DFT results

Sb (Pm-3m) by DFT-PBE => unit-cell parameter a 3.112 angstrom, ρ 6.710 g/cm^3, average distance from each atom to its closest neighbor 3.112 angstrom, shortest Sb–neighbor distance in the first coordination shell 3.112 angstrom, maximum distance from Sb to its first-shell neighbors 3.112 angstrom; vs observed: a = 3.16 Å (diffraction); Sb (grey, R-3m): density 6.69 g/cm³
rutile-type TaO2 by DFT-PBEsol => electronic density of states near the Fermi level (within about 0.2 eV) 0.395 states/eV per atom
monoclinic Sr2ZnWO6, +1.5% strain along the [010] axis, no transverse cell relaxation by DFT-PBEsol => energy relative to the unstrained structure 1.583 meV/atom, applied uniaxial stress (σ > 0 for tension) 3.032 GPa
LaLuO3 (#11), +1.2% (100) biaxial strain by PBE+D3 => computed band gap Eg 3.87 eV; vs observed: LaLuO3 (Pnma): optical gap 5.6 eV (at an unstated temperature, on a single crystal)
ordered Mg0.625Zn0.375O (#160) by PW91 => V/N 9.9 A^3/atom
AlZn (P4/mmm) by DFT (LDA) => lowest optical phonon frequency at Γ (imaginary shown as negative) 165.9 cm⁻¹
CuCl, 2D slab by DFT-PBE => me* 0.52 m0
GaAl2N3 (P63mc) by DFT-PBEsol => formation enthalpy -1.17 eV per atom
calcite-type GaBO3 (R-3c) by GW (G0W0 from PBE) => computed band gap Eg 6.07 eV
Fe2PtPd (Pmmm) by DFT-PBEsol => electronic density of states near the Fermi level (within about 0.2 eV) 0.647 states/eV per atom, mean magnitude of the group velocity on the Fermi surface 4.430 10⁵ m/s, spin polarization P close to the Fermi level -45.37 %, maximum spin magnetic moment on a single atom 2.871 μ_B
K2NaAsCl6 (Fm-3m) by DFT-PBEsol => mh* (harmonic average over directions) 2.196 m0
CoPdSi4 (#123) by WC+SOC => electronic density of states near the Fermi level (within about 0.2 eV) 0.216 states/eV per atom
ordered Cd0.5Hg0.5Se0.5Te0.5 (#156), ε_[0001] = -0.5%, uniaxial by PBE+D3(BJ) => V/N 32.2 A^3/atom
Ti7Co6B8 (P6/m) by DFT-PBE => maximum spin magnetic moment on a single atom 0.000 μ_B
Sr2TiNbO6 (#123), +2.25% (001) biaxial strain by DFT-PBE => electronic density of states near the Fermi level (within about 0.2 eV) 0.220 states/eV per atom, energy relative to the unstrained structure 13.51 meV/atom, average in-plane stress (tensile positive) 7.446 GPa
InAu2N (#123) by DFT-PBEsol (remark: doubtful) => elastic constant C11 188.8 GPa, elastic constant C12 76.07 GPa, elastic constant C13 38.82 GPa, elastic constant C33 57.00 GPa, elastic constant C44 -1.92 GPa